Formula  Space group  System  expt.  Method  Remark  Result
intermetallic Mo2W2PdPt7  Pmm2  -0.75% biaxial strain in the (001) plane  -  DFT (r2SCAN)  -  largest Pt–ligand distance in the first coordination shell 2.832 Å; out-of-plane strain normal to (001) 0.542 %
manganese gold nitride Mn3AuN  P-4m2  +3% biaxial strain in the (110) plane  -  MACE-MPA-0 (machine-learned potential)  -  mean atomic volume 13 Å³ per atom
radium nitride RaN2  C2/c  -  -  DFT-PBEsol  -  density of states within about 0.2 eV of the Fermi energy 0.563 states/eV per atom
intermetallic Ag7Ni2  I4/mmm  started as Immm  -  DFT (r2SCAN)  -  D_calc 10.19 g cm⁻³; avg. NN distance rNN 2.714 Å; length of lattice vector a 2.867 Å; c lattice constant 34.59 Å; min. NN distance for Ag 2.691 Å
intermetallic IrPb  P6_3/mmc  -  -  DFT-PBEsol  -  formation energy per atom 0.3 eV atom⁻¹
Na3AuTe2  I4132  +2.4% uniaxial strain along [111]  -  DFT (r2SCAN)  -  mean atomic volume 31 Å³ per atom
Hf4GaSe8  F-43m  on the lattice of Hf4GaS8  -  DFT (r2SCAN)  -  avg. NN distance rNN 2.505 Å; mean first-shell distance at the Se site 2.610 Å
La6CuPdAl6Si4  P-62m  -  -  DFT-PBEsol  -  formation energy per atom -0.6 eV atom⁻¹
TiWCSi  R3m  -  -  DFT (r2SCAN)  -  mean atomic volume 13 Å³ per atom
Cu2Mn2TeO6  C2/m  -  -  DFT-PBEsol  not the ground state  formation energy per atom -1.0 eV atom⁻¹
Yb4SiSe3  P2/c  -  -  DFT (r2SCAN)  -  mean atomic volume 25 Å³ per atom
hafnium titanium tin sulfide Hf2Ti2SnS10  C2/m  +2.4% biaxial strain in the (100) plane  -  rev-vdW-DF2  -  calculated minimum direct band gap 0.656 eV
copper aluminum selenide CuAl2Se4  R-3m  -  -  DFT (LDA)  doubtful: it includes the strain energy of another functional's geometry  formation energy per atom -0.6 eV atom⁻¹
barium calcium cadmium antimonide BaCaCdSb2  Cmc2_1  +1% uniaxial strain along [100]  -  DFT (r2SCAN)  -  calculated minimum direct band gap 0.799 eV
intermetallic Sc2AuGa3  P3m1  -  -  LAK  doubtful: it includes the strain energy of another functional's geometry  formation energy per atom -0.7 eV atom⁻¹
intermetallic Co5Pd  P-3m1  -  -  EAM (force field)  -  mean atomic volume 12 Å³ per atom
Ir5Pt  P4/mmm  -  -  MACE-MPA-0 (machine-learned potential)  -  single-crystal elastic constant C44 189.4 GPa; Hill-averaged Poisson ratio 0.300; longitudinal acoustic velocity (polycrystalline average) 5.350 km/s; isotropic aggregate VS 2.861 km/s; Debye temperature from elastic constants 389.9 K
Be3Zn4S5Se2  R3m  +2.25% shear strain between [1-100] and [0001]  -  hybrid DFT (HSE06)  -  calculated minimum direct band gap 3.795 eV; E(ε) − E(0) 0.973 meV per atom; shear stress σs 0.806 GPa
Hg2Zn3Se3Te2  Cm  -  -  DFT (r2SCAN)  -  calculated minimum direct band gap 0.365 eV
nickel thallium phosphide Ni5TlP  P4/mmm  -  -  SevenNet-l3i5 (machine-learned potential)  without LO-TO splitting  maximum zone-center phonon frequency (no LO-TO splitting) 325 cm^-1
C18H8N4Te2  C2/m  -2% biaxial strain in the (001) plane  -  DFT (r2SCAN)  -  density of states within about 0.4 eV of the Fermi energy 0.134 states/eV per atom
Ba2ZnS3  Pnma  -0.8% biaxial strain in the (001) plane  unstrained Ba2ZnS3 (Pnma): band gap 3.18 eV (powder, optical absorption spectrum)  hybrid DFT (HSE06)  -  calculated electronic band gap 3.0 eV
Cu4ZnHgSn2Se6Te2  Cm  +1.5% uniaxial strain along [010]  -  hybrid DFT (HSE06)  -  calculated electronic band gap 0.4 eV
CuPdAu7  P312  -  -  WC  -  density of states within about 0.4 eV of the Fermi energy 0.330 states/eV per atom